Computed values

When substitutional germanium on the tin site (site 1 of 2) in ordered Sn0.375Si0.625 (space group I-42m) (1 out of 15) is calculated with RS-DDH, the theoretical widest band gap in the vicinity of the Fermi level is 0.894 eV and the theoretical ε(lowest unoccupied) − ε(highest occupied) is 0.894 eV. We ran r2SCAN+SOC on TiVW (space group P4/nmm) and found that its density of states N(E) averaged over approximately E_F ± 0.2 eV is 1.355 states/eV per atom. When a neutral zinc vacancy defect (site 1 of 6) in CdZn6Te7 (space group R3m) (42-atom supercell, elemental reference states) is calculated with r²SCAN, the defect formation energy is 2.55 eV. When the (100) AuSnSb2 surface (space group Cmmm) (t_film = 5.9 Å) is calculated with HSE (remark: doubtful: it includes the strain energy of another functional's geometry), the γ_surf is 0.25 J/m². Experiment gives Ge (Fd-3m) a volume of 22.63 Å³/atom (diffraction). When germanium (space group I4/mmm) is calculated with Tersoff (force field), the cell volume per atom is 24.2 Å^3/atom. We ran rev-vdW-DF2 on the (100) Y3AsS2 surface (space group Immm) (t_film = 5.9 Å) and found that its work function is 3.19 eV. We ran OFR2 on Ta7NbPb (space group Imm2) (remark: doubtful: the cells may differ in a second way, such as a distortion that only some of them made, so their differences needn't come from the stated change) and found that its density of states N(E) averaged over approximately E_F ± 0.4 eV is 0.878 states/eV per atom. We ran HSE03 on the (010) surface of CaLaCuTe3 (space group P21/m) (4.3 Å film) and found that its theoretical energy band gap is 2.40 eV. We ran GGA-PBEsol on Ba3Hf3As2P4 (space group P-1) and found that its bulk elastic modulus is 75 GPa. We ran r2SCAN+D3(BJ) on a neutral titanium interstitial in titanium dibromide (space group C2/m) (periodic cell with 36 atoms) (remark: doubtful: the cells may be in different spin or electronic states, so their differences needn't come from the stated change) and found that its theoretical widest band gap in the vicinity of the Fermi level is 0.241 eV. When the (110) MgAg8Sn2 surface (space group C2/m) (t_film = 3.9 Å) is calculated with r2SCAN+rVV10 (remark: doubtful: it includes the strain energy of another functional's geometry), the γ_surf is 1.10 J/m². We ran r²SCAN on the (010) Ti5In surface (space group Amm2) (t_film = 4.4 Å) and found that its density of states N(E) averaged over approximately E_F ± 0.2 eV is 1.352 states/eV per atom. We ran r2SCAN+rVV10 on TaNb2Mo7W (space group Cm) (remark: doubtful: it includes the strain energy of another functional's geometry) and found that its formation enthalpy is -0.10 eV per atom. We ran r2SCAN+rVV10 on a neutral magnesium vacancy defect in Mg2NiAl3 (space group P6_3/mmc) (periodic cell with 36 atoms) and found that its density of states N(E) averaged over approximately E_F ± 0.4 eV is 0.312 states/eV per atom. We ran r2SCAN+D3(BJ) on substitutional nitrogen on the oxygen site (site 8 of 8) in MgSn3Zn4O8 (space group Pm) (1 out of 16) and found that its length of lattice vector a is 6.701 Å, its b-axis lattice constant is 4.163 Å, its unit cell dimension c is 8.714 Å, its mean dopant-site bond length (CN = 4) is 2.075 Å and its volume change per atom is -1.801 %. We ran GGA-PBEsol on a thin film exposing the (100) face of LaTi2Ga4 (~14 Å thick, indexed on the ordered crystal's axes) and found that its length of lattice vector a is 5.395 Å, its b-axis lattice constant is 6.848 Å, its nearest-neighbor distance averaged over all atoms is 2.701 Å and its thickness d from the bottommost to the topmost atom is 12.73 Å.